{"formula": "rock salt hafnium(IV) carbide", "measured": "formation enthalpy = -208 kJ/mol, or -1.078 eV/atom (298 K)", "xc": "SevenNet-0 (machine-learned potential)", "formation energy [eV per atom]": -1.00}
{"formula": "ZnAl6", "sg": "R-3m", "case": "neutral N interstitial, 28-atom cell", "xc": "LDA", "density of states within about 0.4 eV of the Fermi level [states/eV per atom]": 0.356}
{"formula": "ordered Mg0.25Zn0.75O", "sg": "No. 156", "case": "(11-20)-oriented surface, 6.6 Å film", "xc": "HSE06@PBE", "ionization energy [eV]": 7.39}
{"formula": "FeNi2", "sg": "Pmmm", "case": "(110) surface, 8.1 Å film", "xc": "LDA", "work function [eV]": 5.04}